Calculated properties

L10 MnPd (P4/mmm, tetragonal) (-0.5% biaxial strain parallel to (001)) was studied in GGA-PBEsol, where its V/N equals 14 Å³/atom. When unstrained MnPd (P4/mmm) is measured, the volume is 14.84 Å³/atom (diffraction).
NaN3 (C2/m) was studied in HSE06 hybrid DFT, where its V/N equals 15 Å³/atom.
orthorhombic Be2Cd2STe3 (Pmm2, orthorhombic) was studied in GGA-PBEsol, where its V/N equals 25 Å³/atom.
pyrite-type SnO2 (Pa-3, cubic) was studied in HISS, where its V/N equals 11 Å³/atom. As measured, SnO2 (P42/mnm) has a volume of 11.91 Å³/atom (diffraction).
hexagonal KScTe2 (P63/mmc, hexagonal) was studied in MACE-MPA-0 (machine-learned potential), where its V/N equals 33 Å³/atom.
orthorhombic NaBO2 (Cmc21, orthorhombic) (+1.5% strain applied along the [010] axis) was studied in GGA-PBEsol, where its V/N equals 13 Å³/atom. Measurements on unstrained NaBO2 (R-3c) find a volume of 11.08 Å³/atom (diffraction).
orthorhombic Sr2Ag2AsPO8 (Amm2, orthorhombic) was studied in r2SCAN+D4, where its V/N equals 14 Å³/atom.
wolframite-type GaTaO4 (-1.2% biaxial strain parallel to (001)) was studied in MACE-MPA-0+D3(BJ) (machine-learned potential), where its V/N equals 11 Å³/atom.